[GFN1-xTB (tight binding)] Ga4Al2PAs5 (Cm), -1.5% biaxial strain in the (100) plane: mean atomic volume = 22.5 Å³/atom
[MACE-MPA-0 (machine-learned potential)] magnesium cadmium zinc oxide (MgCd3Zn4O8) (Pm): Hill shear modulus = 28.62 GPa, Hill-averaged Young's modulus = 78.85 GPa, ν_VRH = 0.377, polycrystalline longitudinal elastic wave velocity v_l = 5.108 km/s, speed of sound (shear waves, polycrystal) = 2.267 km/s, Debye temperature Θ_D from the average sound velocity = 316.1 K
[PBE] AgHF2 (R-3m) (remark: doubtful: it includes the strain energy of another functional's geometry): ΔE_f = -1.32 eV/atom
[PBEsol] Zn5S2SeTe2 (R3m) (remark: doubtful: the gap is so narrow that the bands may be inverted): average electron effective mass = 0.10 m_0
[CHGNet 0.3.0 (machine-learned potential)] yavapaiite-type BaGeP2O8, under uniaxial strain of -3% in the [100] direction: E_strain = 2.859 meV per atom, applied uniaxial stress (σ > 0 for tension) = -2.255 GPa
[GW (G0W0 from PBE)] cubic ZrO2 (Fm-3m): computed bandgap = 4.80 eV [lab value: band gap = 5.8 eV (cubic fluorite, indirect)]
[PBEsol] Mn3PO7 (R3m): density = 4.057 g/cm3, average distance from each atom to its closest neighbor = 1.708 Å, lattice constant a = 7.990 Å, cell length c = 6.836 Å, average Mn-site bond length (4 nearest neighbors) = 1.902 Å
[SevenNet-l3i5 (machine-learned potential)] Ba2SnNbO6 (P4/mmm): second-order elastic constant C44 = 68.51 GPa
[PBE] beryllium zinc oxide (Be5ZnO6) (Cm), biaxially strained by +1% in the (001) plane: lattice constant a = 14.94 Å, unit-cell parameter b = 2.808 Å, cell length c = 4.541 Å, density = 3.598 g/cm3, average distance from each atom to its closest neighbor = 1.678 Å, shortest center-to-vertex distance in the Be coordination polyhedron = 1.595 Å
[AM05] cobalt nickel oxide (CoNi5O6) (P-3m1), (0001) in-plane biaxial strain of +2.4%, no out-of-plane cell relaxation: N(E) within ~0.4 eV of E_F = 0.444 states/eV per atom, spin polarisation near the Fermi level = -41.34 %, maximum local spin moment = 2.332 μB, E_strain = 13.30 meV per atom, mean in-plane normal stress in the tension-positive convention = 10.08 GPa
[RPBE] indium gallium aluminum oxide (In2GaAlO6) (Cm): hole eff. mass (directional harmonic avg.) = 3.150 m_0
[GFN1-xTB (tight binding)] GeSi2N4 (Imma), (001) in-plane biaxial strain of +1.6%, no out-of-plane cell relaxation: softest optical mode frequency at q = 0 (negative if unstable) = 92.13 cm⁻¹
[optB88-vdW] sodium molybdenum oxide (Na2MoO4) (Cmcm) (remark: doubtful): hole eff. mass (directional harmonic avg.) = 4.091 m_0
[PBE] CaF2-type NiSi2, uniaxial [110] strain of -2.25%, laterally clamped: softest optical mode frequency at q = 0 (negative if unstable) = 301.6 cm⁻¹
[rev-vdW-DF2] hexagonal Sb2Ge2Te5 (P-3m1): computed bandgap = 0.23 eV [lab value: optical gap = 0.5 eV (hexagonal)]
[PBEsol] gallium aluminum arsenide (Ga3AlAs4) (R3m): mean atomic volume = 22.7 Å³/atom
[MACE-MPA-0 (machine-learned potential)] TaRuCoAl (P4mm), at 2 GPa (remark: without LO-TO splitting): highest Γ-point phonon frequency = 345 cm⁻¹
[HSEsol] indium gallium aluminum phosphide (In2Ga2AlP5) (R3m): computed min. direct gap = 1.568 eV
[PBE+D3(BJ)] BiTe (P-3m1): Hill shear modulus = 24.84 GPa, Hill-averaged Young's modulus = 61.99 GPa, second-order elastic constant C11 = 77.85 GPa, second-order elastic constant C12 = 19.20 GPa, second-order elastic constant C13 = 30.28 GPa, second-order elastic constant C33 = 55.00 GPa
[PET-OMat-S (machine-learned potential)] AlGaAs2 (Cm), Cm order with 50% unlike pairs: ΔE relative to the Cm ordered structure (44% unlike pairs) = 0.057 meV per atom
[rev-vdW-DF2] niobium tungsten telluride (NbWTe4) (P-6m2): lattice constant a = 3.601 Å, cell length c = 13.89 Å, density = 8.381 g/cm3, average distance from each atom to its closest neighbor = 2.770 Å, shortest center-to-vertex distance in the Nb coordination polyhedron = 2.793 Å, longest center-to-vertex distance in the Nb coordination polyhedron = 2.793 Å
[PET-OMat-S (machine-learned potential)] Cr-Ga compound CrGa4 (Im-3m): mean atomic volume = 18.2 Å³/atom
[r²SCAN] hexagonal diamond Si (P63/mmc): mean atomic volume = 20.1 Å³/atom [lab value: Si (Fd-3m): volume = 20.02 Å³/atom (300 K, diffraction)]
[HSE06] zinc lead oxide (ZnPb2O3), atomically thin sheet, lattice parameters set to ZnSn2O3 values: ionization potential = 4.89 eV
[PBEsol] ζ-Zn13Fe: lattice constant a = 10.56 Å, unit-cell parameter b = 7.408 Å, cell length c = 5.007 Å, density = 7.827 g/cm3, average distance from each atom to its closest neighbor = 2.525 Å, ∠(a, c) of the conventional cell = 101.0 degrees [lab value: a = 13.424, b = 7.608, c = 5.061 Å (on the paper's own axes), density = 7.18 g/cm³ (monoclinic)]
[r²SCAN] magnesium zinc oxide (MgZnO2) (Pmc21), under uniaxial strain of +0.8% in the [100] direction: average electron effective mass = 0.30 m_0
[PBEsol] Cu3PSb (Pmm2): ΔE_f = 0.06 eV/atom
[r²SCAN] magnesium cadmium zinc sulfide (MgCdZn2S4) (Amm2): ΔE_f = -1.09 eV/atom
[PBEsol] chalcopyrite ZnSiAs2 (I-42d), biaxially strained by -3% in the (001) plane (remark: doubtful): static relative permittivity = 14.4
[LDA] AlI3O9 (P63): mean atomic volume = 12.8 Å³/atom
[PET-OMat-S (machine-learned potential)] tungsten rhenium oxide (W2ReO9) (P4/mmm): softest optical mode frequency at q = 0 (negative if unstable) = 49.24 cm⁻¹
[HSEsol] NbZrHfVO8 (I-4), at 6 GPa: net magnetic moment μ = 0.17 μ_B/atom